When Fe₃CoPt₂ [P2/m] is calculated with DFT-r2SCAN, the magnetic moment per atom is 1.9 μB/atom. When TiTaO₄ [P2₁2₁2] is calculated with DFT-PBEsol, the magnetic moment per atom is 0.2 μB/atom. When UCoGe [P6₃/mmc] is calculated with PBEsol+SOC, the magnetic moment per atom is 0.4 μB/atom. Experimentally, UCoGe (orthorhombic TiNiSi type, Pnma) has a saturation moment per atom of 0.02 μB (single crystal, SQUID magnetization in 0.01 T). When VAu₂ [P6/mmm] (fixed NbAu₂ cell) is calculated with DFT-PBEsol (remark: doubtful: a missing or small moment may come from starting with too little spin, or none), the magnetic moment per atom is 0.0 μB/atom. We ran rVV10 on VSn4S10 [P-3m1] and found that its magnetic moment per atom is 0.1 μB/atom. We ran DFT-PBEsol on MnB4 [Immm] (-1.2% biaxial strain in the (100) plane) and found that its magnetic moment per atom is 0.1 μB/atom. When TiCo5 [F-43m] (on the lattice of HfCo5) is calculated with optB86b-vdW (remark: doubtful), the magnetic moment per atom is 1.1 μB/atom. We ran rMS-RPBEl on PuIn₂ [Fd3̄m] and found that its magnetic moment per atom is 2.0 μB/atom.